Simulation summary

Pb3TeO6 (C2/m); r2SCAN; magnetic moment: 0.0 μ_B/atom
Fe1 O6 Sr2 Te1 (P2$_{1}$/c, No. 14); r2SCAN+U; density: 5.88 g/cm³; formation energy with respect to competing phases: 17 meV atom⁻¹
TlFeCl4 (P21/m); r2SCAN+U+rVV10; heat of formation: -1.1 eV per atom
F6 Mn2 Na1 (P$\bar{3}$1c, No. 163); PBE; volume: 13 Å³/atom
Al3 Ga1 O6 (P2, No. 3); PBE; heat of formation: -2.7 eV per atom
molybdenum(III) chloride (C2/m, No. 12); HSE06; theoretical minimum direct energy gap: 3.71 eV; density: 3.00 g/cm³; vs measured: MoCl3 (monoclinic): density = 3.74 g/cm³ (298 K)
Cr5 K2 O12 (F$\bar{4}$3m, No. 216); r2SCAN; heat of formation: -2.1 eV per atom
Swarts reagent (P6$_{3}$, No. 173); r2SCAN+D3; density: 4.35 g/cm³; vs measured: SbF3 (orthorhombic, Ama2): density = 4.379 g/cm³ (294 K)
nordenskiöldine (CaSn(BO$_{3}$)$_{2}$); HSE06; volume: 11 Å³/atom; vs measured: volume = 10.96 Å³/atom (diffraction)
Na1 Se4 Tl2 V1 (I$\bar{4}$2m, No. 121); r2SCAN+rVV10; theoretical bandgap energy: 0.0 eV
tantalum monoboride (Fm$\bar{3}$m, No. 225); r2SCAN+rVV10; magnetic moment: 0.0 μ_B/atom
lanthanum cobaltate (P$\bar{1}$, No. 2); r2SCAN; heat of formation: -2.6 eV per atom; vs measured: LaCoO3 (R-3c): formation enthalpy = -1232 kJ/mol (powder, 298.15 K, acid solution calorimetry)